Calculated properties

- Ba3ZnNb2O9 (barium zinc niobium oxide) (No. 164), antisite Nb on the Zn sublattice (Nb_Zn), under the most favorable growth conditions for the defect: r²SCAN with HSE06 band edges (remark: further charges may be stable) formation energy with Fermi level at valence band top (charge +3) -10.30 eV, formation energy with Fermi level at valence band top (charge +2) -6.49 eV, formation energy with Fermi level at valence band top (charge +1) -2.58 eV, formation energy with Fermi level at valence band top (charge 0) 1.24 eV
- IrAsSe (No. 61): r2SCAN meta-GGA field gradient Vzz (Ir) -5.03 ×10²¹ V/m², field gradient's asymmetry (Ir) 0.85, quadrupole coupling size (Ir) 99.3 MHz, highest NQR line (Ir) 55.3 MHz
- BaCu2Se2 (I4/mmm): GW (G0W0 from r²SCAN) theoretical band gap 1.40 eV; vs experiment: BaCu2Se2 (Pnma): optical gap 1.8 eV (roughly, at room temperature, by optical transmission and diffuse reflectance, on a polycrystal)
- Y2RhAuGa4 (Amm2): r2SCAN meta-GGA field gradient Vzz (Au) 13.6 ×10²¹ V/m², field gradient's asymmetry (Au) 0.23, quadrupole coupling size (Au) 179 MHz, highest NQR line (Au) 90.5 MHz
- BaAgTeF (P4/nmm), electrons: r²SCAN with spin–orbit coupling highest power factor over relaxation time (300 K) 5.9 ×10¹⁰ W/(m K² s)
- Mn3CoAs2 (P-4m2): r²SCAN with spin–orbit coupling magnetic anisotropy constant -0.19 MJ/m³, magnetic anisotropy energy -0.027 meV per magnetic atom
- Ce3CaRb4S8 (No. 166): r²SCAN+rVV10 field gradient Vzz (Ca) 1.07 ×10²¹ V/m², field gradient's asymmetry (Ca) 0.00, quadrupole coupling size (Ca) 1.05 MHz, highest NQR line (Ca) 0.225 MHz
- FeYGe2 (No. 62): r²SCAN with spin–orbit coupling orbital moments (spins along b, Y) -0.004 μB, orbital moments (spins along c, Y) -0.007 μB